First-principles data

PBE run on BaCr2As2 (space group I4/mmm), (101) surface, 3.9 Å film (remark: not the ground state; doubtful) finished: density of states within about 0.2 eV of the Fermi energy = 0.291 states/eV per atom, spin polarisation near the Fermi level = 82.90 %
PBE run on tetragonal WO3 (space group P-421m, No. 113), substitutional nitrogen on the oxygen site (next to 1 W), N doping level: 8.33% finished: net spin magnetic moment per cell = 1 μB, largest on-site spin moment = 0.579 μB
PBEsol run on hexagonal Nb2MoCN2 (space group P-6m2, No. 187), substitutional indium on the molybdenum site, on 1 of 4 sublattice sites (remark: doubtful: it includes the strain energy of another functional's geometry) finished: ΔE_sub = 4.1 eV
PET-OMat-S+D3(BJ) (machine-learned potential) run on spinel CdGa2O4 (space group Fd-3m, No. 227), neutral gallium vacancy, relative to the pure elements, supercell of 28 atoms finished: defect formation energy = 8.8 eV
PBEsol run on rhombohedral Ti3NbCN3 (space group R3m, No. 160) finished: E_form = -1.6 eV atom⁻¹
PBE run on AlTaO4 (space group I41md), (110) surface, 6.9 Å film finished: E_surf = 1.0 J/m²
PBEsol run on orthorhombic Hg2STe (space group Pmn21, No. 31) finished: maximum phonon frequency at Γ (simulation cell) = 260.7 1/cm
PBEsol run on orthorhombic AuCuSn2(010) surface (space group Imm2, No. 44), film thickness 5.2 Å finished: E_surf = 1.1 J/m²
LDA run on rhombohedral ReAg2Cl6 (space group R-3, No. 148), two-dimensional crystal, layer count 2 finished: largest on-site spin moment = 2.036 μB
PBE+D3(BJ) run on monoclinic VNbS4 (space group Pm, No. 6) finished: net magnetic moment μ = 0.2 μB per atom
PBEsol run on monoclinic Cd2MgZnSe4 (space group Pm, No. 6) finished: conduction-band effective mass = 0.10 mₑ
B3LYP run on MnSeO4 (space group Cmcm), neutral Mn-on-Se antisite, 36-atom cell (remark: not the ground state) finished: computed widest band gap in the vicinity of the Fermi level = 1.409 eV, computed occupied-unoccupied gap = 0.715 eV, net spin magnetic moment per cell = 31 μB, largest on-site spin moment = 3.989 μB
r2SCAN run on PbSc2SnO6 (space group R3) finished: directional harmonic mean hole mass ⟨1/m_h*⟩⁻¹ = 2.733 mₑ
LDA run on hexagonal NbO2 (space group P63/mmc, No. 194), two-dimensional crystal, layer count 3 finished: density of states within about 0.2 eV of the Fermi energy = 0.724 states/eV per atom
PBEsol run on trigonal YAlN2(11-20) surface (space group P3m1, No. 156), film thickness 6.9 Å finished: computed minimum direct band gap = 1.656 eV
PBE+D3(BJ) run on rhombohedral InS (space group R3m, No. 160), two-dimensional crystal, layer count 4 finished: average nearest-neighbor distance = 2.536 Å, separation of the outermost nuclei along the surface normal = 29.25 Å, average interlayer distance d = 8.026 Å
r2SCAN run on trigonal Cs3Sr2PbCl9 (space group P-3m1, No. 164) finished: conduction-band effective mass = 0.76 mₑ
LDA run on monoclinic InGaN2(010) surface (space group Cm, No. 8), film thickness 15.1 Å finished: computed minimum direct band gap = 0.785 eV [experiment: In0.5Ga0.5N (alloy, wurtzite, P63mc): band gap 1.75 eV (film, 295 K, optical absorption)]
PBEsol run on monoclinic MnVAlB2 (space group C2/m, No. 12) finished: density of states within about 0.4 eV of the Fermi energy = 0.504 states/eV per atom, E_mix (ref. Mn2AlB2 and V2AlB2, both Cmmm) = -18.87 meV per atom
PBE+D3(BJ) run on β-InSe, two-dimensional crystal, layer count 2 finished: energy of cleavage = 0.3 J/m²
LDA run on HfNbCN (space group R3m) finished: density of states within about 0.4 eV of the Fermi energy = 0.308 states/eV per atom
PBEsol run on trigonal GaAlNP (space group P3m1, No. 156) finished: elastic tensor component C44 = 50.74 GPa, VRH Poisson's ratio = 0.289, Vickers hardness H_V from an empirical formula = 8.521 GPa, polycrystalline longitudinal sound velocity = 7.007 km s⁻¹, v_t (polycrystal) = 3.818 km s⁻¹, elastic Debye temperature θ_D = 511.9 K
PBE run on ZrSiC2 (space group P63mc), (10-10) surface, 8.5 Å film finished: VBM depth below vacuum = 3.1 eV
MACE-MPA-0 (machine-learned potential) run on cubic BaSrZnTeO6 (space group F-43m, No. 216) finished: volume per atom = 14 Å³/atom
PBE run on rock-salt LaAs(110) surface (space group Fm-3m, No. 225), film thickness 11.0 Å finished: E_surf = 1.1 J/m²
PET-MAD-S 1.6 (machine-learned potential) run on orthorhombic Ti2NbN3 (space group Immm, No. 71), neutral nitrogen vacancy (site 1 of 2), relative to the pure elements, supercell of 30 atoms finished: defect formation energy = 1.9 eV
PBE run on NiAs-type PtSb (space group P63/mmc), (10-10) surface, 7.3 Å film finished: E_surf = 0.6 J/m²
LDA run on trigonal W2Mo (space group P-3m1, No. 164) finished: density of states within about 0.2 eV of the Fermi energy = 0.512 states/eV per atom, average Fermi velocity = 7.979 10⁵ m/s
RPBE run on w-BN(10-10) surface, film thickness 11.0 Å finished: VBM depth below vacuum = 6.3 eV
PBE run on orthorhombic IrMoO5(110) surface (space group Amm2, No. 38), film thickness 4.1 Å (remark: doubtful) finished: density of states within about 0.2 eV of the Fermi energy = 0.162 states/eV per atom
PBEsol run on fluorite-type NbH2 (space group Fm-3m, No. 225), neutral hydrogen vacancy, 48-atom host supercell finished: density of states within about 0.4 eV of the Fermi energy = 0.350 states/eV per atom
PBE run on rhombohedral SnGeSeTe (space group R3m, No. 160) finished: computed widest band gap in the vicinity of the Fermi level = 0.260 eV, computed occupied-unoccupied gap = 0.260 eV